Si₂GeSn (R3m), (11-20)-oriented surface, hydrogen-terminated film, 8.1 Å thick / r2SCAN / electron affinity: 3.4 eV
α-cristobalite SiO₂ (P4₁2₁2), (001)-oriented surface, 8.8 Å thick layer / LDA / electron affinity: 4.8 eV [observed: SiO2 (phase not stated): electron affinity 0.9 eV]
AlGa₂As₂Sb (P3m1), (11-20)-oriented surface, 10.4 Å thick layer / PBE / electron affinity: 4.1 eV
CdO (Fm-3m), (001) surface, 14.1 Å film / r2SCAN+rVV10 / electron affinity: 4.8 eV
Sb4Se3Te3 (C2/m), sheet, 1 layer / r2SCAN+D4 / electron affinity: 4.5 eV
Mg₂SO (P4/mmm), (110)-oriented surface, 19.4 Å thick layer / LAK / electron affinity: 2.0 eV
MgZnO2 (P3m1), (11-20) surface, 4.9 Å film / LDA / electron affinity: 3.6 eV
SnCs₂I₆ double perovskite, (111)-oriented surface, 20.0 Å thick layer / PBEsol+D3(BJ) / electron affinity: 5.5 eV
GaN, (11-20)-oriented surface, 14.3 Å thick layer / PBE0@PBE / electron affinity: 3.3 eV [observed: GaN (P63mc): electron affinity 4.1 eV]
CrSiTeS2, sheet / WC (remark: not the ground state) / electron affinity: 4.6 eV
Ag₂O₃ (Fdd2), (010)-oriented surface, 6.5 Å thick layer / PBE / electron affinity: 6.5 eV
wurtzite InAs (P6₃mc), (11-20)-oriented surface, 6.4 Å thick layer / LDA / electron affinity: 4.3 eV [observed: InAs (F-43m): electron affinity 4.9 eV]